Computed values

formula & space group & system & functional & remark & result & experimental value \\
\hline
trigonal Pd$_2$Se$_6$Te & No. 162 & - & SevenNet-l3i5 (machine-learned potential) & - & formation energy -0.17 eV atom⁻¹ & - \\
tetragonal FNbO$_3$Rb$_2$ (100) & No. 107 & 8.0 Å film & HSE06 & - & E$_{vac}$ − E$_{VBM}$ 5.37 eV & - \\
Cd3Zn2Se2Te3 & Cm & Hg substituting for Cd (next to 4 Se), 1 in 9 & AM05 & doubtful: it includes the strain energy of another functional's geometry & substitution energy 0.73 eV & - \\
InAlPAs & P-4m2 & neutral As-on-P antisite, 32-atom cell, from the pure elements & MS-B86bl & - & formation energy 0.12 eV & - \\
Rh2Si & Pnma & (100) surface, 5.4 Å film & r²SCAN+rVV10 & - & WF 4.47 eV & - \\
cubic inverse perovskite Ca$_3$GeO & - & - & CAM-B3LYP & - & computed max. energy gap near E$_F$ 2.809 eV; computed gap between the highest occupied and lowest unoccupied levels 2.809 eV & Ca3GeO (Imma): band gap 0.8 eV (powder, diffuse reflectance) \\
orthorhombic Ag$_2$S$_2$SiTe$_2$Zn & No. 42 & - & M06-SX & - & computed energy band gap 0.76 eV & - \\
rhombohedral Cl$_6$NbRb & No. 148 & - & PET-OMAD-S (machine-learned potential) & - & modulus of rigidity (Hill average) 4.49 GPa; VRH Young's modulus 11.51 GPa; second-order elastic constant C$_{11}$ 12.20 GPa; second-order elastic constant C$_{12}$ 5.27 GPa; second-order elastic constant C$_{13}$ 5.96 GPa; second-order elastic constant C$_{33}$ 24.73 GPa & - \\
orthorhombic LiNaTe (010) & No. 62 & 4.6 Å film & LDA & - & E$_{vac}$ − E$_{CBM}$ 2.50 eV & - \\
Ti2In & I4/mmm & - & HSE06 & - & DOS near E$_F$ (about ±0.4 eV) 0.575 states/eV per atom & - \\
BaMgGa & P4/nmm & Sn substituting for Ga, 1 in 8 & optPBE-vdW & - & substitution energy -0.70 eV & - \\
orthorhombic Co$_6$MnV & No. 38 & - & PBEsol+DMFT & - & long-time d-shell moment in the paramagnet (maximum over sites) 0.878 μ_B; instantaneous d-shell moment (maximum over sites) 2.269 μ_B; quasiparticle mass renormalisation 1.654 & - \\
tetragonal BeCuGaS$_4$Zn & No. 82 & - & r²SCAN & - & modulus of rigidity (Hill average) 43.78 GPa; VRH Young's modulus 112.7 GPa; ω$_{max}$(Γ) of the simulation cell 516.6 cm⁻¹; Poisson's ratio (Hill) 0.287; isotropic aggregate V$_P$ 6.107 km/s; aggregate shear-wave velocity V$_S$ 3.340 km/s & - \\
rhombohedral AlB$_3$N$_4$ (11$\bar{2}$0) & No. 160 & 6.7 Å film & r²SCAN & - & E$_{vac}$ − E$_{CBM}$ 3.02 eV & - \\
orthorhombic Cd$_4$SSe$_2$Te & No. 38 & - & Stillinger-Weber (force field) & - & volume 28.4 Å³/atom & - \\
Zr5RuCo4 & P4/mmm & - & r²SCAN+rVV10 & - & magnetization M 0.40 μB/atom & - \\
hexagonal ordered CaMg$_{1.5}$Zn$_{0.5}$ & No. 194 & - & SG4 & - & DOS near E$_F$ (about ±0.4 eV) 0.592 states/eV per atom & - \\
hexagonal PtScSn (11$\bar{2}$0) & No. 186 & 9.0 Å film & HSE06 & doubtful: it includes the strain energy of another functional's geometry & surface formation energy 1.44 J m-2 & - \\
tetragonal Au$_2$MgY (110) & No. 123 & 9.6 Å film & WC & doubtful & DOS near E$_F$ (about ±0.2 eV) 0.648 states/eV per atom & - \\
Ta3V2C5 & C2/m & Ge substituting for C (next to 3 Ta and 3 V), 1 in 15 & rMS-RPBEl & doubtful: it includes the strain energy of another functional's geometry & substitution energy 2.63 eV & - \\
orthorhombic ordered Sn$_{0.125}$Ge$_{0.625}$Si$_{0.25}$ & No. 38 & V$_{\mathrm{Ge}}^{0}$ center (site 2 of 4), 32-atom cell & r²SCAN & - & mean radial shift ⟨Δr⟩ of the defect's first neighbours (negative if inward) 0.048 Å; displacement d$_{max}$ of the most displaced host atom 0.334 Å & - \\
ε-CoSi & - & Bi$_{\mathrm{Co}}$ center, 1 in 16 & OFR2 & - & computed gap between the highest occupied and lowest unoccupied levels 0.000 eV & - \\
TiNbCN & P-6m2 & P substituting for C (next to 5 Nb), 8.33% P & r²SCAN & - & unit-cell parameter a 3.645 Å; cell length c 13.02 Å; mean dopant–neighbour distance over the 5 closest atoms 2.331 Å; relative change in mean atomic volume 2.108 % & - \\
VW5Mo6 & Immm & (001) surface, 19.9 Å film & HISS & doubtful & DOS near E$_F$ (about ±0.2 eV) 0.427 states/eV per atom & - \\
triclinic Al$_2$As$_5$Ga$_5$Sb$_2$ & No. 1 & Hg$_{\mathrm{Ga}}$ center (site 1 of 5), 1 in 10 & r²SCAN & - & unit-cell parameter a 4.083 Å; b-axis length 9.273 Å; cell length c 10.14 Å; mean dopant–neighbour distance over the 4 closest atoms 2.626 Å; relative change in mean atomic volume 1.288 % & - \\
Co2Hf3Ge4 & C2/m & - & HSE06 & - & DOS near E$_F$ (about ±0.2 eV) 0.350 states/eV per atom & - \\
MgCuO2 & Cmme, No. 67 & Ag atom occupying a Cu lattice site (AgCu), on 1 of 8 sublattice sites & PBEsol & - & DOS near E$_F$ (about ±0.4 eV) 0.273 states/eV per atom & - \\
hexagonal Ge$_2$SiTi$_3$ & No. 194 & Ta$_{\mathrm{Ti}}$ center (next to 6 Ge), 1 in 18 & PBEsol & - & substitution energy 0.89 eV & - \\
rhombohedral N$_8$Sc$_3$Ti$_5$ & No. 166 & - & PBEsol & - & DOS near E$_F$ (about ±0.4 eV) 0.346 states/eV per atom & - \\
hexagonal Al$_3$AuPt$_2$Zr$_3$ (10$\bar{1}$0) & No. 189 & 17.7 Å film & LDA & - & DOS near E$_F$ (about ±0.2 eV) 0.600 states/eV per atom & - \\
trigonal Cu$_4$NaS$_2$Se$_2$ & No. 156 & - & PET-OMat-S (machine-learned potential) & - & ω$_{max}$(Γ) of the simulation cell 323.8 cm⁻¹ & - \\
hexagonal GeHf$_4$InN$_2$ & No. 187 & V$_{\mathrm{N}}^{0}$ center, 32-atom cell & PBEsol & - & DOS near E$_F$ (about ±0.4 eV) 0.443 states/eV per atom & - \\